Crystal; Space group; System; Functional; Remark; Result; measured
Hf5Ga3; P63/mcm; +0.8% biaxial strain in the (0001) plane; PBEsol; -; atomic volume 19 Å³/atom; unstrained Hf5Ga3 (P63/mcm): volume 19.48 Å³/atom (diffraction)
Ba1 O5 Sn1 Zr1; C2/c, No. 15; -; PBEsol; -; formation energy -2.7 eV per atom; -
Al4 La1 Mn1; Pmma, No. 51; -; PBEsol+DMFT; -; "maximum PM-phase persistent d-shell moment 1.584 Bohr magnetons; largest instantaneous d-shell moment m_inst 2.377 Bohr magnetons; ratio of the quasiparticle effective mass to the band mass 3.068"; -
SbCl5; P21/c; -; r2SCAN+D3(BJ); without LO-TO splitting; highest phonon wavenumber at q = 0 (without LO–TO splitting) 388 1/cm; -
As2 Ga3 In2 Sb3; R3m, No. 160; +1.6% biaxial strain in the (0001) plane; PBEsol; -; calculated bandgap energy 0.0 eV; -
Ag1 Al1 Cu1 Ti1; F-43m, No. 216; on the lattice of ScAgCuAl; r2SCAN; -; K_0 93 GPa; -
Bi1 Ga4 P3; I-42m, No. 121; -; LDA; -; calculated smallest valence-to-conduction band gap at the same k-point 0.332 eV; -
C1 In1 Mo1 Ti1; P63mc, No. 186; -; r2SCAN; -; formation energy -0.5 eV per atom; -
Zr2AuGa3; R-3m; -1.2% biaxial strain in the (11-20) plane; PBEsol; -; calculated bandgap energy 0.0 eV; -
SnCd3STe3; P3m1; -0.8% biaxial strain in the (11-20) plane; PBEsol; -; calculated bandgap energy 0.0 eV; -
Al1 Cu1 Te2; Pmn21, No. 31; -; GW (G0W0@r2SCAN); -; calculated bandgap energy 0.7 eV; Al1 Cu1 Te2 (I-42d): band gap 2.06 eV
Cs3 F3 O3 Te1; R3, No. 146; -; PBEsol; -; formation energy -2.0 eV per atom; -
C4H5NO4S; P-1; -; MACE-MPA-0+D3(BJ) (machine-learned potential); -; "shear modulus (VRH average) 7.97 GPa; Hill Young's modulus E_H 21.07 GPa; VRH Poisson's ratio 0.322"; -
B5 Ga1 In1 Sb7; R3m, No. 160; -; PET-OMat-S (machine-learned potential); without LO-TO splitting; highest phonon wavenumber at q = 0 (without LO–TO splitting) 576 1/cm; -
B4 Cr2 In1 Nb1; Pmmm, No. 47; -; N12; -; atomic volume 10 Å³/atom; -
Ni2Ru3; Immm; -; SevenNet-l3i5 (machine-learned potential); -; atomic volume 13 Å³/atom; -
Ag2 Se1 Si1 Sr1 Te3; P1, No. 1; -; HSE06; -; atomic volume 30 Å³/atom; -
Al5 Co2 Cu2 Ni1; P-1, No. 2; -; HSE06; doubtful: it includes the strain energy of another functional's geometry; formation energy -0.4 eV per atom; -
ReFe6Ge6; P6/mmm; -; PET-OMat-S (machine-learned potential); -; formation energy 0.0 eV per atom; -
Fe1 Re5; Cmmm, No. 65; on the lattice of Mn5Fe; HSE12s; -; calculated bandgap energy 0.0 eV; -
B8 MgTe; -; +1.5% biaxial strain in the (0001) plane; LDA; -; "orientationally averaged effective hole mass (harmonic average) 0.257 m_e; E(ε) − E(0) 3.783 meV/atom; mean in-plane normal stress in the tension-positive convention 1.548 GPa"; -
Ir1 P1 Sb1; P21/c, No. 14; -; HSE06; -; formation energy -0.7 eV per atom; -
Ge1 Ni2 S4; Fd-3m, No. 227; -; LDA; doubtful; "shear modulus (VRH average) 23.72 GPa; Hill Young's modulus E_H 66.29 GPa; VRH Poisson's ratio 0.397"; -
B2 Fe5 Si1; I4/mcm, No. 140; -; PET-OMat-S (machine-learned potential); -; atomic volume 10 Å³/atom; -